{"compound": "cubic niobium nitride (NbN)", "space_group": "Fm-3m", "system": "at 9 GPa", "method": "DFT-PBEsol", "remark": "without LO-TO splitting", "top zone-centre optical mode [cm⁻¹]": 437}
{"compound": "cuprite cuprous oxide", "system": "+2.4% biaxial strain in the (110) plane", "method": "DFT-HSE06", "theoretical Eg [eV]": 1.82, "measured": "unstrained Cu2O (Pn-3m): band gap = 2.16 eV"}
{"compound": "monoclinic ordered Bi2S1.5Te1.5", "space_group": "Cm", "system": "+2.4% biaxial strain in the (100) plane", "method": "HSE06@PBE", "theoretical Eg [eV]": 0.57, "measured": "unstrained Bi2S1.5Te1.5 (alloy, R-3m): band gap = 0.2 eV (ARPES at 10-80 K)"}
{"compound": "orthorhombic MnZnTiO4", "space_group": "Imma", "system": "-0.75% uniaxial strain along [001]", "method": "DFT-PBE", "magnetic moment [μB per atom]": 0.70}
{"compound": "cubic Pt7Au", "space_group": "Fm-3m", "system": "on the lattice of Pt7Cu", "method": "DFT-PBE", "D(E) averaged from about 0.2 eV below to about 0.2 eV above EF [states/eV per atom]": 1.403}
{"compound": "monoclinic Pb2Sn2Se3Te3", "space_group": "Cm", "method": "rVV10", "D(E) averaged from about 0.2 eV below to about 0.2 eV above EF [states/eV per atom]": 0.459}
{"compound": "AlB2", "space_group": "P6/mmm", "method": "MACE-MPA-0 (machine-learned potential)", "volume per atom [A^3/atom]": 8.4}
{"compound": "AgCuAs2S2", "space_group": "Pmc21", "method": "PET-OMAD-S (machine-learned potential)", "incompressibility [GPa]": 64}
{"compound": "Sr2SnTiO6", "space_group": "Fm-3m", "system": "at 5 GPa", "method": "PET-OMat-S (machine-learned potential)", "volume per atom [A^3/atom]": 12.7}
{"compound": "rock-salt VC", "space_group": "Fm-3m", "method": "optB86b-vdW", "remark": "without LO-TO splitting", "top zone-centre optical mode [cm⁻¹]": 556}
{"compound": "MgZrN2", "space_group": "R-3m", "method": "DFT-PBE", "ρ [g/cm3]": 5.141, "⟨dNN⟩ [Å]": 2.247, "cell parameter a [Å]": 3.225, "c [Å]": 15.44, "average distance from the Mg site to its 6 nearest neighbors [Å]": 2.298}
{"compound": "WMoS4", "space_group": "P-3m1", "system": "+1% biaxial strain in the (0001) plane", "method": "r2SCAN+D3(BJ)+SOC", "theoretical minimum vertical band gap [eV]": 1.260, "measured": "unstrained WMoS4 (alloy, P63/mmc): smallest direct gap = 1.85 eV (photoluminescence)"}